DFT results

Q: What does PET-MAD-S 1.6 (machine-learned potential) give for AuZn2Pd (space group P4/mmm) (remark: doubtful: it relaxed to a cell whose proportions differ from the given one's by over 8%)?
A: The V/N is 14.8 Å³ per atom.

Task: estimate the LDA result for AsS2 (space group Pa-3, #205).
Answer: V/N 18.4 Å³ per atom

Task: estimate the r²SCAN result for Zr5Ge3 (space group P63/mcm, #193) (-1% (0001) biaxial strain).
Answer: V/N 19.5 Å³ per atom

Q: What does PBEsol give for Cu3AsSe4 (space group P-43m, #215) (uniaxially strained by -1% along [001])?
A: The V/N is 21.1 Å³ per atom.

Q: What does rev-vdW-DF2 give for Ge4SiC3 (space group Pmm2, #25) (under an applied pressure of 4 GPa)?
A: The V/N is 15.6 Å³ per atom.

Task: estimate the rev-vdW-DF2 result for SnVS4 (space group R3m).
Answer: V/N 19.5 Å³ per atom

Q: What does LDA give for TaPd (space group P4/nmm) (+2% uniaxial strain along [100])?
A: The V/N is 15.7 Å³ per atom.

Task: estimate the rev-vdW-DF2 result for GeTiSe3 (space group R-3, #148).
Answer: V/N 22.7 Å³ per atom

Task: estimate the r²SCAN-L result for GaPd6Te (space group P4/mmm).
Answer: V/N 16.0 Å³ per atom

Task: estimate the PBEsol result for CoPd2Ni5 (space group Cmmm).
Answer: V/N 11.5 Å³ per atom

Q: What does HSEsol give for PdCo2Fe4Mn (space group I4/mmm, #139)?
A: The V/N is 12.5 Å³ per atom.

Task: estimate the HISS result for CoV7 (space group Im-3m, #229).
Answer: V/N 12.3 Å³ per atom

Task: estimate the r²SCAN result for Al3Ir7 (space group C2/m, #12) (-1% (010) biaxial strain).
Answer: V/N 13.8 Å³ per atom

Q: What does PET-MAD-S 1.6 (machine-learned potential) give for Sc4Ru3Pd (space group I4/mmm)?
A: The V/N is 16.6 Å³ per atom.

Task: estimate the SG4 result for Co2RuSi4 (space group R-3m, #166).
Answer: V/N 12.9 Å³ per atom

Task: estimate the r²SCAN+D4 result for C26H16O2 (space group P21/c, #14) (under an applied pressure of 1.5 GPa).
Answer: V/N 8.7 Å³ per atom
When C26H16O2 (P21/c) at ambient pressure is measured, the volume is 10.26 Å³/atom (296 K, diffraction).